{"formula": "HfZr2CN2", "sg": "C2", "case": "+2.4% uniaxial strain along [010]", "xc": "GGA-PBE", "unit cell dimension a [Å]": 5.622, "lattice constant b [Å]": 10.03, "c-axis length [Å]": 5.622, "ρ [g/cm³]": 8.909, "mean NN distance [Å]": 2.286, "shortest N–neighbor distance in the first coordination shell [Å]": 2.269}
{"formula": "Zn₁₆Co₇Hf₆", "sg": "Fm3̄m", "xc": "GGA-PBE", "unit cell dimension a [Å]": 11.93}
{"formula": "Ni₂V₃Ba₅O₁₅", "sg": "P3̄m1", "xc": "PBE+U", "unit cell dimension a [Å]": 5.754, "c-axis length [Å]": 11.93}
{"formula": "TiSO₅", "sg": "Pnma", "case": "ε_biax = +1.6% in the (100) plane", "measured": "TiSO5 (Pnma): a = 10.953, b = 5.152, c = 6.426 Å (298 K, diffraction, on the paper's own axes); unstrained TiSO5 (phase not stated): density = 2.96 g/cm³", "xc": "GGA-PBE", "unit cell dimension a [Å]": 11.08, "lattice constant b [Å]": 5.389, "c-axis length [Å]": 6.756, "ρ [g/cm³]": 2.633, "mean NN distance [Å]": 1.572, "shortest S–neighbor distance in the first coordination shell [Å]": 1.466}
{"formula": "InGaAl2Sb4", "sg": "P-4m2", "case": "-2% uniaxial strain along [110]", "xc": "GGA-PBE", "unit cell dimension a [Å]": 4.445, "c-axis length [Å]": 12.72, "ρ [g/cm³]": 4.795, "mean NN distance [Å]": 2.716, "shortest Ga–neighbor distance in the first coordination shell [Å]": 2.704, "longest Ga–X distance (X = first-shell neighbor) [Å]": 2.704}
{"formula": "tungsten diselenide (WSe₂)", "case": "2D form", "xc": "GGA-PBEsol", "unit cell dimension a [Å]": 3.247, "lattice constant b [Å]": 5.878, "mean NN distance [Å]": 2.535, "thickness d from the bottommost to the topmost atom [Å]": 3.764, "shortest W–neighbor distance in the first coordination shell [Å]": 2.506, "longest W–X distance (X = first-shell neighbor) [Å]": 2.768}
{"formula": "MoWTe₄", "sg": "P3̄m1", "case": "ε_biax = -0.75% in the (0001) plane", "xc": "rev-vdW-DF2", "unit cell dimension a [Å]": 3.508, "c-axis length [Å]": 28.28, "ρ [g/cm³]": 8.706, "mean NN distance [Å]": 2.729, "shortest Te–neighbor distance in the first coordination shell [Å]": 2.727, "longest Te–X distance (X = first-shell neighbor) [Å]": 2.733}
{"formula": "Ti₃HfO₈", "sg": "Cm", "case": "ε_biax = +1% in the (100) plane", "xc": "GGA-PBEsol", "unit cell dimension a [Å]": 12.48, "lattice constant b [Å]": 3.870, "c-axis length [Å]": 8.810, "ρ [g/cm³]": 4.962, "mean NN distance [Å]": 1.863, "shortest Ti–neighbor distance in the first coordination shell [Å]": 1.743}